compound  symmetry  system  method  remark  result  measured
tetragonal SrSnO₃  I4/mcm  -  DFT-PBE  -  lattice constant a 5.734 Å; lattice constant c 8.336 Å; density 6.163 g/cm³; mean distance to the nearest neighbour 2.186 Å; mean distance from Sr to its 8 nearest neighbours 2.737 Å  SrSnO3 (perovskite, Pnma): density = 6.434 g/cm³ (from unit-cell volume)
MgAl₂  Cmcm  -  DFT-PBE  -  lattice constant a 4.192 Å; lattice constant b 12.61 Å; lattice constant c 4.164 Å; density 2.361 g/cm³; mean distance to the nearest neighbour 2.922 Å; shortest distance between two atoms 2.909 Å  -
Co3NiSi4  R3  -  DFT-PBEsol  -  lattice constant a 6.214 Å; lattice constant c 7.647 Å  -
Cs2PdBr4  P4/mmm  S substituting for Br, 1 in 16  DFT-PBEsol  -  lattice constant a 7.632 Å; lattice constant c 4.866 Å; mean distance from the doped site to its nearest neighbour 2.187 Å; change in volume per atom -0.690 %  -
WMo3Se4Te4  P3m1  I substituting for Te (site 1 of 4), 1 in 12  PBE+D3(BJ)  -  lattice constant a 3.382 Å; lattice constant c 26.49 Å; mean distance from the doped site to its 3 nearest neighbours 2.740 Å; change in volume per atom -0.028 %  -
CdI2-type CoO₂  -  -  r²SCAN+D3(BJ)  -  lattice constant a 2.782 Å; lattice constant c 4.276 Å  a = 2.82, c = 4.238 Å (X-ray powder diffraction)
HfPt₂SeTe₅  P3m1  Bi substituting for Te (BiTe) (site 4 of 5), substitution level 1/20  PBE+D3(BJ)  -  lattice constant a 3.972 Å; lattice constant c 16.77 Å; mean distance from the doped site to its 3 nearest neighbours 2.781 Å; change in volume per atom 0.410 %  -
ScInGaN3  P3m1  Si substituting for Ga, 1 in 4  DFT-PBEsol  -  lattice constant a 3.135 Å; lattice constant c 7.677 Å; mean distance from the doped site to its 6 nearest neighbours 2.028 Å; change in volume per atom -1.159 %  -
ScGaAlInO₆  R3  Si substituting for Al (SiAl), substitution level 1/4  DFT (LDA)  -  lattice constant a 5.131 Å; lattice constant c 13.52 Å; mean distance from the doped site to its 6 nearest neighbours 1.821 Å; change in volume per atom 0.103 %  -
WMoC2  P-3m1  B substituting for C, 1 in 18  DFT (LDA)  -  lattice constant a 2.888 Å; lattice constant c 5.688 Å; mean distance from the doped site to its 6 nearest neighbours 2.221 Å; change in volume per atom 0.529 %  -
Mg₂CdZnS₄  Pm  -  DFT-PBEsol  -  lattice constant a 6.874 Å; lattice constant b 3.968 Å; lattice constant c 6.913 Å  -
CsKO  F4̄3m  -  DFT (LDA)  -  lattice constant a 6.594 Å  -
SiGe  Pmm2  -  DFT-PBE  -  lattice constant a 3.975 Å; lattice constant b 7.940 Å; lattice constant c 5.598 Å; density 3.786 g/cm³; mean distance to the nearest neighbour 2.405 Å; shortest distance between two atoms other than H 2.375 Å  -
Cd₂ZnSe₂Te  Cm  -  DFT-PBEsol  -  lattice constant a 15.81 Å; lattice constant b 4.291 Å; lattice constant c 10.27 Å  -
Nb2MnCoSb2  R3m  -  DFT-PBE  -  lattice constant a 4.241 Å; lattice constant c 20.57 Å  -
NbWS2Se2  P-6m2  Sb substituting for Nb, 1 in 4  PBE+D3(BJ)  -  lattice constant a 3.240 Å; lattice constant c 12.99 Å; mean distance from the doped site to its 6 nearest neighbours 2.823 Å; change in volume per atom 3.074 %  -
In3Ga2P3As2  R3m  Si substituting for P (site 2 of 3), 16.7% Si  DFT-PBE  -  lattice constant a 4.145 Å; lattice constant c 51.47 Å; mean distance from the doped site to its 4 nearest neighbours 2.642 Å; change in volume per atom 0.627 %  -
Mn2CoCuSb2  P-4m2  -  DFT-PBEsol  -  lattice constant a 4.122 Å; lattice constant c 5.922 Å; density 7.853 g/cm³; mean distance to the nearest neighbour 2.514 Å; mean distance from Co to its 8 nearest neighbours 2.502 Å  -
Pb₂STe  R3̄m  As substituting for Te (AsTe), with 14.3% arsenic  DFT-r2SCAN  -  lattice constant a 4.414 Å; lattice constant c 21.31 Å; mean distance from the doped site to its 6 nearest neighbours 3.006 Å; change in volume per atom -1.830 %  -
WMoGeSi₃  Amm2  Al substituting for Ge (AlGe), substitution level 1/6  DFT-PBE  -  lattice constant a 4.595 Å; lattice constant b 4.593 Å; lattice constant c 7.985 Å; mean distance from the doped site to its 10 nearest neighbours 2.656 Å; change in volume per atom -0.089 %  -
15R-SiC  -  B substituting for C (BC) (site 4 of 5), substitution level 1/20  DFT (LDA)  -  lattice constant a 3.064 Å; lattice constant c 37.77 Å; mean distance from the doped site to its 4 nearest neighbours 1.933 Å; change in volume per atom 1.074 %  -
ilmenite-type LiAsO₃  -  Zn substituting for Li (ZnLi), with 25% zinc  DFT (LDA)  -  lattice constant a 4.914 Å; lattice constant c 13.89 Å; mean distance from the doped site to its 3 nearest neighbours 2.010 Å; change in volume per atom 4.672 %  -
Ba2PdO3  -  (100) film, about 10 Å thick  DFT-PBE  -  lattice constant a 4.134 Å; lattice constant b 13.37 Å; mean distance to the nearest neighbour 2.208 Å; height between the outermost atoms 7.692 Å  -
Hf₂Ti₂CN  Pm  -  DFT-PBE  -  lattice constant a 5.191 Å; lattice constant b 3.206 Å; lattice constant c 5.192 Å; β of the conventional cell 90.03 °  -
CuCr4FeS8  F-43m  -  DFT-PBEsol  not the ground state  lattice constant a 9.715 Å  a = 9.907 Å (diffraction)
L10 AgSbTe₂  -  -  DFT-r2SCAN  -  lattice constant a 4.314 Å; lattice constant c 6.053 Å; density 7.146 g/cm³; mean distance to the nearest neighbour 3.027 Å; mean distance from Te to its 6 nearest neighbours 3.043 Å  a = 4.29, c = 6.067 Å (293 K, diffraction); AgSbTe2 (Fm-3m): density = 7.12 g/cm³ (composition possibly Ag19Sb29Te52)
Ge₃Si₃N₈  P6̄  Sb substituting for Ge (SbGe), with 16.7% antimony  DFT-PBE  -  lattice constant a 7.998 Å; lattice constant c 3.050 Å; mean distance from the doped site to its 4 nearest neighbours 2.064 Å; change in volume per atom 3.318 %  -
CuSnO₂  P4mm  -  rev-vdW-DF2  -  lattice constant a 3.828 Å; lattice constant c 4.370 Å; density 5.557 g/cm³; mean distance to the nearest neighbour 2.025 Å; mean spacing of the layers 4.370 Å  -
GeS₂  I4̄2d  -  DFT-PBE  -  lattice constant a 5.783 Å; lattice constant c 9.104 Å  a = 5.48, c = 9.14 Å (II)
CaAgP  P6̄2m  Zn substituting for Ag (ZnAg), substitution level 1/9  DFT-PBEsol  -  lattice constant a 6.899 Å; lattice constant c 4.169 Å; mean distance from the doped site to its 12 nearest neighbours 2.971 Å; change in volume per atom -0.192 %  -
TiO₂  Fd3̄m  Ga substituting for Ti (GaTi), substitution level 1/8  DFT-PBE  -  lattice constant a 8.412 Å; mean distance from the doped site to its 4 nearest neighbours 1.842 Å; change in volume per atom 0.285 %  -
rutile-type SiO₂  -  N substituting for O (NO), with 6.25% nitrogen  DFT-PBE  -  lattice constant a 4.259 Å; lattice constant c 2.715 Å; mean distance from the doped site to its 3 nearest neighbours 1.823 Å; change in volume per atom 0.794 %  -